Calculated properties

At the SG4 level, tetragonal ordered LaSc2In1.5Ga1.5 (I4/mmm, tetragonal) shows a volume of 22.4 Å³/atom.
At the r2SCAN meta-GGA level, orthorhombic CsAlSeS (Ama2, orthorhombic) (uniaxially strained by +1% along [001]) shows a volume of 36.7 Å³/atom.
According to GGA-PBEsol, orthorhombic PtRh2Al4 (Cmmm, orthorhombic) has a volume of 14.8 Å³/atom.
At the PET-OMat-S (machine-learned potential) level, tetragonal PtAu2Zn (P4mm, tetragonal) shows a volume of 16.3 Å³/atom.
At the HSE06 hybrid DFT level, beta-PbO2 (P42/mnm) (+0.5% biaxial strain in the (110) plane) shows a volume of 14.0 Å³/atom. In the lab, unstrained PbO2 (P42/mnm) shows a volume of 13.88 Å³/atom (diffraction).
At the optB86b-vdW level, monoclinic ordered Cd0.5Hg0.5Se (Cm, monoclinic) shows a volume of 29.5 Å³/atom.
According to PET-MAD-S 1.6 (machine-learned potential), RbKF2 (R-3m) has a volume of 20.5 Å³/atom.
According to GGA-PBEsol, trigonal MgSiN2 (P3m1, trigonal) has a volume of 10.9 Å³/atom.